Calculated properties

With revPBE, we obtain for alpha-Fe a volume of 11.6 Å³ per atom. Experimentally, it has a volume of 11.78 Å³/atom (298 K, diffraction). Calculations on ordered Ta0.5Nb0.5N in P-6 (-2.4% equibiaxial strain in (0001), other strain components zero) with PET-OMat-S (machine-learned potential) yield an energy relative to the unstrained cell of 31.26 meV/atom and a mean in-plane stress, positive in tension of -18.71 GPa. Calculations on Fe3Ni2 in C2/m (-2.4% (100) biaxial strain) with DFT (PBEsol) yield a net moment of 1.70 μB per atom. Experimentally, unstrained Fe0.6Ni0.4 (alloy, Fm-3m) has a saturation moment per atom of 1.82 μB. Calculations on BaSrHf2O6 in Imm2 with DFT (PBEsol) yield a density of 8.124 g/cm³, a mean distance to the nearest neighbour of 2.178 Å, a lattice constant a of 5.813 Å, a lattice constant b of 8.183 Å, a lattice constant c of 5.826 Å and a mean distance from the Hf site to its 6 nearest neighbours of 2.072 Å. Calculations on Ru3Co2Ni in P-3m1 (on the lattice of Fe3Co2Ni) with r2SCAN meta-GGA yield a density of states within about 0.2 eV of the Fermi level of 1.053 states/eV per atom, a spin polarisation near the Fermi level of 5.60 % and a largest spin moment on one atom of 1.633 μB. Calculations on AlB3P4 in P-43m (+1.5% uniaxial strain along [111]) with HSE06 hybrid DFT yield a calculated band gap of 1.53 eV. With r2SCAN meta-GGA, we obtain for Ba2Sr3Cr5O15 in P4mm a largest spin moment on one atom of 2.220 μB. Calculations on Hf2ZrNbO8 in Pmm2 (-0.8% biaxial strain in the (001) plane) with DFT (PBEsol) yield a volume of 10.7 Å³ per atom. Calculations on Ba3CrNiO6 in R-3c with PBE+U yield an energy of formation of -2.45 eV per atom. Calculations on IrPtCo2Cu2 in P3m1 with DFT (PBEsol) yield a net moment of 0.62 μB per atom. With DFT (PBE), we obtain for CoMg5O6 in P3m1 a net moment of 0.25 μB per atom. Calculations on ordered AlP0.25As0.75 in P-43m (under uniaxial strain of +2% in the [001] direction) with DFT (PBEsol) (remark: doubtful) yield a mean electronic relative permittivity of 9.277 and a long-wavelength refractive index (mean over directions) of 3.046. With r2SCAN meta-GGA, we obtain for NiPt in Pm-3m (remark: doubtful: it includes the strain energy of another functional's geometry) an energy relative to the CuPt type structure of 87.66 meV/atom. With r2SCAN meta-GGA, we obtain for α-quartz GeO2 in P3221 (remark: doubtful) a hole mass (harmonic mean over directions) of 5.001 m_e. With HSEsol, we obtain for KMnS2 in C2/c a net moment of 0.50 μB per atom. With PW91, we obtain for Ru2Rh in C2/c (+2.4% [001] uniaxial strain, lateral dimensions fixed) a density of states within about 0.2 eV of the Fermi level of 0.927 states/eV per atom.